Simulation summary

Formula & Space group & Case & Functional & Remark & ΔHf [eV/atom] & observed \\
\hline
Ag3Cu3Sn2 & Pm & - & optB88-vdW & doubtful: it includes the strain energy of another functional's geometry & 0.12 & - \\
Ru2PtNi & Cm & - & GGA-PBEsol & - & 0.06 & - \\
TlGa3Ge4Te4 & Cm & sheet, 1 layer & PBEsol+D3 & doubtful: it includes the strain energy of another functional's geometry & -0.09 & - \\
Li4Mn3FeAs4O16 & Pm & - & GGA-PBE & not the ground state & -1.51 & - \\
SnGeSb4S8 & Cm & - & rev-vdW-DF2 & - & -0.36 & - \\
Cu3AgCl4 & P-43m & - & PET-OMAD-S (machine-learned potential) & - & -0.40 & - \\
Sb2Te3 & Pnma & nanosheet, number of layers: 1 & PBE+D3(BJ) & - & 0.05 & - \\
In2GaAs3 & Cc & - & SevenNet-0+D3(BJ) (machine-learned potential) & - & -0.21 & - \\
paraelectric LiNbO3 & R-3c & - & GGA-PBE & - & -2.59 & LiNbO3 (hexagonal, R3c): formation enthalpy -1365.2 kJ/mol (298 K) \\
ZrSn3GeC3 & R3m & - & PET-MAD-S 1.6 (machine-learned potential) & - & 0.56 & - \\
Sr2Al3InS8 & Pm & - & PBE+D3(BJ) & doubtful: it includes the strain energy of another functional's geometry & -1.46 & - \\
spinel Y2CdSe4 & Fd-3m & - & MACE-MPA-0+D3(BJ) (machine-learned potential) & - & -1.54 & - \\
Zn5S4Te & I-4m2 & - & AM05 & - & -0.58 & - \\
orthorhombic PtSi & Pnma & - & PW91 & doubtful: it includes the strain energy of another functional's geometry & -0.64 & formation enthalpy -120 kJ/mol, or -0.62 eV/atom (298.15 K) \\
cubic CsO4Cl & F-43m & - & GGA-PBE & - & -0.66 & CsO4Cl (Pnma): formation enthalpy -443.1 kJ/mol (298.15 K, evaluated thermochemical table) \\
Fe6CoNiB8 & C2 & - & MACE-MPA-0 (machine-learned potential) & - & -0.34 & - \\
Li3Ga2AlS6 & C2/m & - & SevenNet-0 (machine-learned potential) & - & -0.99 & - \\
MgZnGeS4 & Imma & - & GGA-PBEsol & - & -0.65 & - \\
AlPO4 & P2_1 & - & GGA-PBE & - & -2.56 & AlPO4 (phase not stated): formation enthalpy -1733.8 kJ/mol, or -2.9949 eV/atom (single crystal, 298 K) \\
In2Ga3AlAsP5 & P1 & - & DFT-LDA & - & -0.36 & - \\
RuCuAl4 & I422 & - & PET-OMat-S (machine-learned potential) & - & -0.32 & - \\
NiPtAg6Cu8 & Pm & - & GGA-PBEsol & - & 0.08 & - \\
In2Sn2O6IBr & Fmmm & - & GGA-PBEsol & - & -0.98 & - \\
InGaSSe & R3m & nanosheet, number of layers: 1 & DFT-LDA & - & -0.52 & - \\
Ge2Si2C & R3m & - & PBE+D3(BJ) & - & 0.39 & - \\
Pt3NiSi4 & Pm & - & PET-OMat-S (machine-learned potential) & - & -0.61 & - \\
HfTi2C3 & Immm & - & WC & doubtful: it includes the strain energy of another functional's geometry & -0.97 & - \\
SiWO4 & Cmmm & - & GGA-PBEsol & - & -2.30 & - \\
NaBiSeTe & R3m & - & GGA-PBE & - & -0.63 & - \\
GaPN2O & Cm & - & MACE-MPA-0 (machine-learned potential) & - & -0.90 & - \\
CsAgF3 & I4/mcm & - & r2SCAN meta-GGA & - & -2.08 & - \\
Ti2S3O & Amm2 & - & GGA-PBE & doubtful: it includes the strain energy of another functional's geometry & -1.59 & - \\